Calculated properties

| Crystal | Space group | System | expt. | Functional | Remark | Result |
|---|---|---|---|---|---|---|
| LiInO2 | I41/amd | - | optical gap 4.0 eV (from a Tauc plot, at an unstated temperature, by diffuse reflectance, on a powder) | HSE06 | - | calculated minimum direct band gap 4.10 eV; calculated band gap with SOC 3.39 eV |
| BeV4Se8 | F-43m | temperature: 300 | - | r2SCAN | - | relative weight of four-phonon processes in the scattering of heat-conducting phonons at 300 K (r2SCAN Boltzmann transport) 2.2 %; r2SCAN BTE mean free path Λ<sub>50</sub> at 50% thermal conductivity accumulation at 300 K 159.0 nm |
| orthorhombic ZnAl<sub>3</sub>As<sub>3</sub>S | Pmn2<sub>1</sub>, orthorhombic | (010)-oriented surface | - | r2SCAN | - | surface energy per unit area 0.56 J/m² |
| Ca3LaIr | P4/mmm | - | - | PBEsol | - | average volume per atom 35.3 Å3/atom |
| orthorhombic Be<sub>2</sub>PH | Cmcm, orthorhombic | element: P | - | an NMR calculation (GIPAW in r2SCAN-L) | - | largest ³¹P magnetic shielding span (σ<sub>33</sub> − σ<sub>11</sub>) 45 ppm |
| hexagonal RuB<sub>3</sub> | P-6m2, hexagonal | (21-30)-oriented surface | - | r2SCAN | - | surface energy per unit area 2.35 J/m² |
| hexagonal MoS<sub>2</sub> | P6<sub>3</sub>/mmc, hexagonal | - | linear thermal expansion coefficient 5.84 10⁻⁶/K (hexagonal, polycrystal, 300 to 810 K, pellet, 95% dense), linear thermal expansion coefficient 1.9 10⁻⁶/K (hexagonal, in the basal plane, 300 to 1000 K) | r2SCAN+rVV10, quasi-harmonic to first order | relaxed again to a volume 9% larger than its try's | average linear CTE at 300 K (r2SCAN) 7.4 ppm/°C; r²SCAN mean coefficient of linear thermal expansion (CLTE) between 300 and 1000 K 8.0 ppm/°C; average Grüneisen parameter at 300 K (r2SCAN) 0.45; isochoric temperature derivative of pressure at 300 K from r2SCAN 0.86 MPa/K; α<sub>a</sub> (300 K, r2SCAN) 6.1 ppm/°C; axial thermal expansivity along b at T = 300 K from r²SCAN 6.1 ppm/°C |
| monoclinic Zr<sub>3</sub>V<sub>5</sub>Si | C2/m, monoclinic | - | - | r2SCAN | the magnetic order is undecided | site magnetic moment (max.) 1.18 μB; saturation magnetisation μ_0M_s 0.09 T; unsigned degree of spin polarisation at E<sub>F</sub> 4 % |
| cubic NiBe<sub>5</sub> | F-43m, cubic | - | - | r2SCAN | - | bulk modulus B<sub>0</sub> 149 GPa |
| tetragonal Ta<sub>3</sub>Mo<sub>4</sub>Re<sub>2</sub>Fe | P4/mmm, tetragonal | - | - | PBEsol | - | e-ph-limited resistivity at 300 K, minimised over current direction 11.52 μΩ·cm; average phonon-limited current spin polarization -60 %; magnitude of the average transport spin polarization (electron–phonon scattering only) 60 %; maximum current spin polarization in any direction (electron–phonon scattering only) 60 % |
| BaCuAs2O7 | P21/c | - | - | r2SCAN+U | - | Λ<sub>50</sub> (r2SCAN+U phonon BTE, 300 K) 30.0 nm; 4-phonon to total scattering rate ratio τ<sub>4ph</sub>⁻¹/τ<sub>tot</sub>⁻¹ for heat-carrying modes (phonon BTE, r2SCAN+U, 300 K) 8.0 % |
| hexagonal La<sub>2</sub>AlI<sub>3</sub> | P-6m2, hexagonal | - | - | r2SCAN | - | heat of formation -1.39 eV atom⁻¹ |
| cubic ZnSc<sub>2</sub>S<sub>4</sub> | Fd-3m, cubic | - | - | r2SCAN, quasi-harmonic to first order | - | average linear CTE at 300 K (r2SCAN) 8.5 ppm/°C; r²SCAN mean coefficient of linear thermal expansion (CLTE) between 300 and 1000 K 9.3 ppm/°C; average Grüneisen parameter at 300 K (r2SCAN) 1.14; isochoric temperature derivative of pressure at 300 K from r2SCAN 2.06 MPa/K |
| LaRhSi | P213 | - | - | PBEsol with the coupling to phonons | - | Sommerfeld constant γ 3.01 mJ/(mol K²) |
| 1T-SiTe<sub>2</sub> | - | - | - | the Boltzmann equation for a metal (on r2SCAN's electron-phonon coupling, with PBEsol's spin-orbit correction) | - | electron mean free path λ at 300 K (r2SCAN, with any SOC correction) 2.8 nm; resistivity due to phonon scattering at 300 K, calculated with the r2SCAN functional and any correction for spin-orbit interaction 101.73 μΩ·cm; ρ(300 K) for 8 nm × 8 nm wire (r2SCAN, SOC-corrected where applicable) 88.0 μΩ·cm; Drude momentum relaxation time of electrons at 300 K in r2SCAN, with any spin-orbit coupling correction included 4.9 fs; maximum-to-minimum directional resistivity ratio 11.31; e-ph-limited resistivity at 300 K, minimised over current direction 70.82 μΩ·cm |
| monoclinic Rb<sub>2</sub>MoO<sub>4</sub> | - | - | - | r2SCAN | - | rigidity modulus 10 GPa; elastic modulus 28 GPa |
| orthorhombic HfSi<sub>3</sub> | Cmcm, orthorhombic | - | - | r2SCAN | - | magnetic moment per atom 0.00 μ_B/atom |
| monoclinic Y<sub>3</sub>AgCuAuTe<sub>6</sub> | Cm, monoclinic | - | - | Boltzmann equation in r2SCAN | - | ratio of coherence conductivity κ<sub>c</sub> to total lattice thermal conductivity κ<sub>L</sub> at 300 K (BTE with the r2SCAN functional) 19.23 %; r2SCAN Boltzmann-transport lattice thermal conductivity anisotropy (highest/lowest direction) at 300 K 1.73; lowest directional κ<sub>L</sub> at 300 K (r2SCAN, phonon BTE) 0.59 W/m·K; average phonon broadening relative to mode frequency at 300 K from the BTE with the r2SCAN functional 5.19 %; isotropic average of the lattice thermal conductivity tensor at 300 K (Boltzmann transport, r2SCAN meta-GGA) 0.84 W/m·K |
| LiMgCoB6 | Pmma | - | - | linear response in PBEsol | - | electron-phonon coupling constant 0.50 |
| hexagonal GaP | - | temperature: 900, bands: hse06, carriers: electrons, doping: 19 | - | phonons at Γ and the response to a field (r2SCAN) | - | static dielectric constant used in AMSET 11.1; effective PO phonon energy ħω_PO 49 meV |
| YPdGeSi | Cmcm | - | - | r2SCAN+rVV10, from the Fermi surface | - | mean plasma energy ħω_p 4.77 eV |
| orthorhombic LuAlO<sub>3</sub> | Pnma, orthorhombic | gap: G0W0 | - | MPB, on r2SCAN with the gap of G0W0 from r2SCAN | - | shortest wavelength with anomalous dispersion in a waveguide 460 nm |
| Ti6ZnAl2 | I4/mmm | no spin | - | r2SCAN+rVV10 | - | volumetric mass density 4.63 g cm⁻³; E<sub>coh</sub> per atom 4.53 eV atom⁻¹; electronic DOS g(E<sub>F</sub>) 1.076 per eV per atom |
| orthorhombic RhSBr | Pmmn, orthorhombic | - | - | rev-vdW-DF2 | - | heat of formation -0.48 eV atom⁻¹ |
| tetragonal WSi<sub>2</sub> | - | (101)-oriented surface | WSi2 (I4/mmm): work function 4.7 eV (approximate mid-value of reported values) | r2SCAN | - | E<sub>vac</sub> − E<sub>F</sub> 5.12 eV |
| orthorhombic Nb<sub>2</sub>CuZn<sub>3</sub>Ga<sub>2</sub> | Fmmm, orthorhombic | (131)-oriented surface | - | r2SCAN | - | surface energy per unit area 2.00 J/m² |
| monoclinic Fe<sub>2</sub>BeAs<sub>2</sub> | P2<sub>1</sub>/m, monoclinic | - | - | r2SCAN | - | calculated band gap 0.00 eV |
| orthorhombic CaZn<sub>3</sub>O<sub>4</sub> | Pmn2<sub>1</sub>, orthorhombic | - | - | r2SCAN, at 0 K, by one route | - | spontaneous polarization 59.8 μC/cm2 |
| Sc2SbTe | P4/mmm | - | - | r2SCAN+rVV10 | - | bulk modulus B<sub>0</sub> 72 GPa |
| Tl2MgNiAl4F18 | P-1 | - | - | r2SCAN | the magnetic order is undecided | magnetic moment per atom 0.08 μ_B/atom |
| orthorhombic SnICl | Pnma, orthorhombic | carriers: electrons | - | HSE06 | - | minimum vertical separation between the two lowest conduction bands near the CBM (HSE06, up to 5 eV) 0.00 eV; HSE06-calculated limited DOS effective mass of electrons 2.25 m₀ |
| orthorhombic As<sub>2</sub>SeS<sub>2</sub> | Pnma, orthorhombic | - | - | DD-r2SCANH with spin-orbit coupling | - | offset of the lowest direct gap above the band gap computed with DD-r²SCANH 0.03 eV |